Simulation summary

| formula | symmetry | case | theory | remark | result | experimental value |
|---|---|---|---|---|---|---|
| HfZr2 | P6/mmm | -0.5% biaxial strain in the (0001) plane | r²SCAN | - | density of states N(E) averaged over approximately EF ± 0.2 eV 0.694 states/eV per atom; Fermi-surface average of vF 3.896 10⁵ m/s; ΔE vs. the undeformed cell 0.849 meV per atom; average in-plane stress (tensile positive) -1.217 GPa | - |
| Bi1 Ta1 Ti2 | P4/mmm, #123 | - | PBEsol | - | density of states N(E) averaged over approximately EF ± 0.2 eV 0.756 states/eV per atom; Fermi-surface average of vF 3.391 10⁵ m/s; modulus of rigidity (Hill average) 68.92 GPa; Young's modulus E in the Hill approximation 176.3 GPa; elastic modulus C11 215.1 GPa; elastic modulus C12 105.0 GPa | - |
| ordered GdCoSi2.5Ge0.5 | Amm2, #38 | - | r²SCAN | - | density of states N(E) averaged over approximately EF ± 0.2 eV 0.283 states/eV per atom; spin polarisation near the Fermi level -0.01 %; largest on-site spin moment 7.054 Bohr magnetons | - |
| Ba2 Ir1 N1 Zn1 | P4/mmm, #123 | - | r²SCAN | - | density of states N(E) averaged over approximately EF ± 0.2 eV 0.437 states/eV per atom | - |
| MgScIrCu | F-43m | - | BEEF-vdW | - | density of states N(E) averaged over approximately EF ± 0.2 eV 0.575 states/eV per atom; Fermi-surface average of vF 4.658 10⁵ m/s | - |
| NbCoMo4 | Cmm2 | +2.4% biaxial strain in the (001) plane, other dimensions held | LDA | - | density of states N(E) averaged over approximately EF ± 0.2 eV 0.814 states/eV per atom | - |
| Hf1 In4 Ta1 | P4/mmm, #123 | +2% equibiaxial strain in (001) | r²SCAN | - | density of states N(E) averaged over approximately EF ± 0.2 eV 0.507 states/eV per atom; ΔE vs. the undeformed cell 9.255 meV per atom; average in-plane stress (tensile positive) 3.149 GPa | - |
| Pt2AuZn3 | P4/mmm | - | MS0 | - | density of states N(E) averaged over approximately EF ± 0.2 eV 0.243 states/eV per atom | - |
| Hf3Cu2Zn | P4/mmm | - | r²SCAN | - | density of states N(E) averaged over approximately EF ± 0.2 eV 0.632 states/eV per atom; spin polarisation near the Fermi level -14.22 %; largest on-site spin moment 0.464 Bohr magnetons | - |
| L12 FePd3 | - | - | HSE06 | - | density of states N(E) averaged over approximately EF ± 0.2 eV 0.328 states/eV per atom; spin polarisation near the Fermi level -51.91 %; largest on-site spin moment 3.851 Bohr magnetons | ordered moment 3 μB (for Fe, a preliminary value, reduced to 0 K, by neutron diffraction, on an ordered as-cast sample) |
| Pt2 S1 Se5 Ti1 | P3m1, #156 | - | GFN1-xTB (tight binding) | doubtful: it relaxed to a cell whose proportions differ from the given one's by over 8% | density of states N(E) averaged over approximately EF ± 0.2 eV 1.191 states/eV per atom | - |
| Ba1 Ni1 Pt2 | R-3m, #166 | lattice fixed to that of BaIr2Ni | HSE12s+SOC | - | density of states N(E) averaged over approximately EF ± 0.2 eV 0.472 states/eV per atom; Fermi-surface average of vF 4.411 10⁵ m/s | - |
| Hf2 Rh1 Ti1 | P4/mmm, #123 | - | rSCAN | - | density of states N(E) averaged over approximately EF ± 0.2 eV 1.154 states/eV per atom | - |
| As1 Bi1 P1 Sb1 Y4 | P2/m, #10 | - | HSE06 | - | density of states N(E) averaged over approximately EF ± 0.2 eV 0.092 states/eV per atom; modulus of rigidity (Hill average) 46.25 GPa; Young's modulus E in the Hill approximation 114.3 GPa; Poisson's ratio (Voigt–Reuss–Hill average) 0.235; longitudinal sound velocity vl (polycrystalline) 4.669 km s⁻¹; polycrystalline transverse sound velocity 2.747 km s⁻¹ | - |
| Rh1 Ta2 V1 | P4/mmm, #123 | - | rSCAN | - | density of states N(E) averaged over approximately EF ± 0.2 eV 0.818 states/eV per atom; Fermi-surface average of vF 3.473 10⁵ m/s | - |
| NbVS3Te | P3m1 | - | SCAN+rVV10 | - | density of states N(E) averaged over approximately EF ± 0.2 eV 0.493 states/eV per atom; spin polarisation near the Fermi level 7.25 %; largest on-site spin moment 0.952 Bohr magnetons | - |
| Ga6 In1 Zn1 | P4/mmm, #123 | - | r2SCAN+D3(BJ) | - | density of states N(E) averaged over approximately EF ± 0.2 eV 0.318 states/eV per atom | - |
| F6 Pt1 Rb1 | R-3, #148 | lattice fixed to that of KPtF6 | r2SCAN+D3(BJ)+SOC | doubtful: the average over energy may be far from the value at the Fermi level itself, and can even change the other way | density of states N(E) averaged over approximately EF ± 0.2 eV 0.702 states/eV per atom | - |
| C3 Si4 Sn3 | R3m, #160 | - | r²SCAN | - | density of states N(E) averaged over approximately EF ± 0.2 eV 0.168 states/eV per atom | - |
| Cu1 Ga2 Pd1 Sr1 | I-4m2, #119 | - | r²SCAN | - | density of states N(E) averaged over approximately EF ± 0.2 eV 0.427 states/eV per atom; isotropically averaged Drude plasma energy 5.534 eV; basal-plane Drude plasma energy ħω_p 5.650 eV; c-axis Drude plasma frequency 5.293 eV; direction-averaged resistivity scaling figure of merit (ρ0λ) 12.83 10⁻¹⁶ Ω m²; ρ0λ within the basal plane 11.53 10⁻¹⁶ Ω m² | - |
| Cu4 In1 Lu1 | F-43m, #216 | +3.6% equibiaxial strain in (001) | r2SCAN+SOC | - | density of states N(E) averaged over approximately EF ± 0.2 eV 0.108 states/eV per atom; ΔE vs. the undeformed cell 22.05 meV per atom; average in-plane stress (tensile positive) 6.157 GPa | - |
| VNb4 | C2/m | - | r2SCAN+SOC | - | density of states N(E) averaged over approximately EF ± 0.2 eV 1.490 states/eV per atom | - |
| In1 Pd1 | P63/mmc, #194 | - | rev-vdW-DF2 | - | density of states N(E) averaged over approximately EF ± 0.2 eV 0.355 states/eV per atom; Fermi-surface average of vF 9.164 10⁵ m/s | - |
| Al2 Co3 W1 | P4/mmm, #123 | -0.75% equibiaxial strain in (001) | MS-PBEl | - | density of states N(E) averaged over approximately EF ± 0.2 eV 0.380 states/eV per atom; ΔE vs. the undeformed cell 1.885 meV per atom; average in-plane stress (tensile positive) -3.252 GPa | - |
| ordered PtS0.5Se0.5Te | R3m, #160 | - | r2SCAN+rVV10 | - | density of states N(E) averaged over approximately EF ± 0.2 eV 0.538 states/eV per atom | - |
| Ba2PtAu | Amm2 | - | HSE06 | - | density of states N(E) averaged over approximately EF ± 0.2 eV 0.475 states/eV per atom; Fermi-surface average of vF 5.496 10⁵ m/s | - |
| RhCu2In | I-4m2 | - | PBEsol | - | density of states N(E) averaged over approximately EF ± 0.2 eV 0.348 states/eV per atom; Fermi-surface average of vF 7.343 10⁵ m/s; modulus of rigidity (Hill average) 48.09 GPa; Young's modulus E in the Hill approximation 131.5 GPa; elastic modulus C11 196.3 GPa; elastic modulus C12 142.8 GPa | - |
| Au4 Cu1 Y1 | R3m, #160 | - | r²SCAN | - | density of states N(E) averaged over approximately EF ± 0.2 eV 0.523 states/eV per atom; isotropically averaged Drude plasma energy 3.692 eV; basal-plane Drude plasma energy ħω_p 3.722 eV; c-axis Drude plasma frequency 3.631 eV; direction-averaged resistivity scaling figure of merit (ρ0λ) 17.54 10⁻¹⁶ Ω m²; ρ0λ within the basal plane 16.27 10⁻¹⁶ Ω m² | - |
| ordered Hf0.5Ti0.5PdW | Imm2, #44 | +2.25% uniaxial deformation along [010] | SCAN | - | density of states N(E) averaged over approximately EF ± 0.2 eV 1.061 states/eV per atom | - |
| C2 Ga1 P1 Ta4 | P-6m2, #187 | - | r²SCAN | - | density of states N(E) averaged over approximately EF ± 0.2 eV 0.303 states/eV per atom | - |
| Al1 Au1 Mn1 Ru1 | F-43m, #216 | - | HSE06 | - | density of states N(E) averaged over approximately EF ± 0.2 eV 0.228 states/eV per atom; spin polarisation near the Fermi level 79.74 %; largest on-site spin moment 4.229 Bohr magnetons | - |
| Hf5Ag | P4/mmm | - | HSE06 | - | density of states N(E) averaged over approximately EF ± 0.2 eV 0.728 states/eV per atom; modulus of rigidity (Hill average) 60.01 GPa; Young's modulus E in the Hill approximation 151.7 GPa; elastic modulus C11 195.9 GPa; elastic modulus C12 41.47 GPa; elastic modulus C13 82.67 GPa | - |